DFT results

| formula | space group | method | remark | result | experimental value |
|---|---|---|---|---|---|
| Fm-3m LiF(100) on Fm-3m MgS(100) | - | r²SCAN+rVV10 | - | work of separation 0.332 J/m²; shortest distance across 2.10 Å; interface dipole -0.893 eV | - |
| Pnma MoO3(100) on P4/nmm LaCuOSe(100) | - | r²SCAN+rVV10 | - | work of separation 0.743 J/m²; shortest distance across 2.44 Å; interface dipole 2.66 eV | - |
| hexagonal Dy(0001)/cubic TaN(100) stack | - | r²SCAN+rVV10 | - | work of separation 2.96 J/m²; shortest distance across 2.26 Å; contact potential 0.264 eV | - |
| Au(001) on SiO2(101) (α-cristobalite structure) | - | r²SCAN+rVV10 | - | spacing 2.54 Å | - |
| I-42d CuGaTe2(110) on Fm-3m GeTe(110) | - | r²SCAN+rVV10 with HSE06 band edges | - | valence offset (film less substrate) -0.394 eV; conduction offset (film less substrate) 0.524 eV | - |
| P63/mmc Co(0001) on P63/mmc Al5C3N(0001) | - | r²SCAN+rVV10 | this method failed a lab check: work of separation | work of separation 1.75 J/m² | - |
| Y₃Si₅ on top of AlGaAs₂(001) | - | r²SCAN with HSE06 band edges | this method failed a lab check: a barrier's change between two contacts on one III–V crystal; this method failed a lab check: a barrier's change between two nitrides or other such compounds on Si or Ge | electron barrier 0.598 eV; hole barrier 1.14 eV | - |
| cubic TmAu(110) deposited on orthorhombic SrCaGe(100) | - | r²SCAN+rVV10 with HSE06 band edges | this method failed a lab check: a barrier's change between two metals on one substrate; 4f levels left out | electron barrier 0.398 eV; hole barrier 0.458 eV | - |
| C15 PrMg₂(110)/hexagonal HfB₂(101̄1) stack | - | r²SCAN+rVV10 | - | work of separation 2.80 J/m²; shortest distance across 2.45 Å; contact potential -1.15 eV | - |
| Cd₀.₄₃₇₅Mg₀.₅₆₂₅Se₀.₃₁₂₅Te₀.₆₈₇₅/Cd₀.₄₃₇₅Mg₀.₅₆₂₅Se₀.₆₂₅Te₀.₃₇₅, coherently strained to (001)-oriented Zn₀.₂₅Cd₀.₇₅Te | - | HSE06+SOC | - | electron barrier from the first layer into the second -0.144 eV; hole barrier from the first layer into the second 0.114 eV; calculated first layer's gap 1.96 eV; calculated second layer's gap 1.93 eV | - |
| CsCl-type PrHg(110)/bcc Mo(110) stack | - | r²SCAN+rVV10 | - | work of separation 2.95 J/m²; shortest distance across 2.79 Å; contact potential -1.29 eV | - |
| CoAl(110) coating on rhombohedral trifluoride-structured AlF₃(101̄0) | - | r²SCAN+rVV10 | - | spacing 3.00 Å | - |
| tetragonal Zr₂Si(101)/orthorhombic Cr₃C₂(001) stack | - | r²SCAN+rVV10 | - | work of separation 4.02 J/m²; shortest distance across 2.27 Å; contact potential -1.41 eV | - |
| hexagonal Ti(101̄0)/tetragonal Ba₄As₂O(101) stack, coincidence cell 4 | - | r²SCAN+rVV10 | this method failed a lab check: work of separation | work of separation 1.73 J/m² | - |
| delafossite PtCoO₂(011̄2) deposited on sulvanite-type Cu₃TaTe₄(110) | - | r²SCAN+rVV10 with HSE06 band edges | this method failed a lab check: a barrier's change between two metals on one substrate | electron barrier 1.02 eV; hole barrier 0.617 eV | - |
| Al | Fm3̄m | r2SCAN meta-GGA | - | volume 15.9 Å³ per atom | volume = 16.60 Å³/atom (diffraction) |
| monoclinic As₂Te₃(001)/monoclinic Bi₂Se₃O₁₀(100) stack | - | r²SCAN+rVV10 | - | work of separation 0.184 J/m²; shortest distance across 3.15 Å; interface dipole -0.147 eV | - |
| monolayer MoSSe (Se side down) on VSe2 | - | r²SCAN+rVV10 | - | unrelaxed work of separation 0.320 J/m²; spacing 3.40 Å; work function of the contact 5.22 eV; change of vacuum level on adding the sheet 0.586 eV | - |
| tetragonal TaO₂(100) deposited on α-BiNbO₄(010) | - | r²SCAN+rVV10 with HSE06 band edges | this method failed a lab check: a barrier's change between two metals on one substrate | electron barrier 0.203 eV; hole barrier 3.94 eV | - |
| film of tetragonal BaSrTi₂O₆(100) [perovskite (110)] on cubic BaSnO₃(110), coincidence cell 2 | - | r²SCAN+rVV10 with HSE06 band edges | - | valence offset (film less substrate) 0.430 eV; conduction offset (film less substrate) 1.15 eV | - |
| P63/mmc Co(0001) on Fm-3m Ni(111) | - | r²SCAN+rVV10 | - | work of separation 5.05 J/m²; shortest distance across 2.46 Å; contact potential 0.140 eV | - |
| P63/mmc Zr(10-10) on Fd-3m ZrW2(111), fit 2 | - | r²SCAN+rVV10 | - | work of separation 5.91 J/m²; shortest distance across 2.90 Å; contact potential -1.18 eV | - |
| bcc V(100)/rock-salt TbAs(100) stack | - | r²SCAN+rVV10 | - | work of separation 2.63 J/m²; shortest distance across 2.72 Å; contact potential 0.0378 eV | - |
| tetragonal HfSiS(001) deposited on cubic ScPtSb(110) | - | r²SCAN+rVV10 with HSE06 band edges | this method failed a lab check: a barrier's change between two metals on one substrate | electron barrier 0.951 eV; hole barrier -0.174 eV | - |
| Zr4Zn2In5 | P2/m | r2SCAN meta-GGA | - | energy of formation -0.39 eV per atom | - |
| hexagonal ZrB₂(0001)/hexagonal HfB₂(0001) stack, coincidence cell 4 | - | r²SCAN+rVV10 | - | work of separation 9.16 J/m²; shortest distance across 2.50 Å; contact potential 1.38 eV | - |
| film of tetragonal BaTe₂(112) on cubic BaTe(100) | - | r²SCAN+rVV10 with HSE06 band edges | - | valence offset (film less substrate) 0.736 eV; conduction offset (film less substrate) -0.228 eV | - |
| MoSSe on HfS2 | - | HSE06 with r²SCAN's spin-orbit shift | - | calculated lower sheet's gap 2.01 eV; calculated upper sheet's gap 1.94 eV | - |
| C15 YPt₂(110)/WC-type MoP(101̄1) stack | - | r²SCAN+rVV10 | - | work of separation 3.24 J/m²; shortest distance across 2.27 Å; contact potential -1.00 eV | - |
| InAs/Hg₀.₁₂₅Zn₀.₃₇₅Cd₀.₅Se₀.₅₆₂₅Te₀.₄₃₇₅, coherently strained to (110)-oriented InAs | - | HSE06+SOC | - | hole barrier from the first layer into the second 0.298 eV; calculated first layer's gap 0.300 eV; calculated second layer's gap 1.14 eV | - |
| Sc₃Ir/a-HfO₂ | - | r2SCAN meta-GGA | a learned potential made the glass; this method failed a lab check: effective work function on HfO₂ | effective work function 3.38 eV | - |
| MoSi2-type TaNi₂(110)/hexagonal Si₃N₄(0001) stack | - | r²SCAN+rVV10 | this method failed a lab check: work of separation | work of separation 4.13 J/m² | - |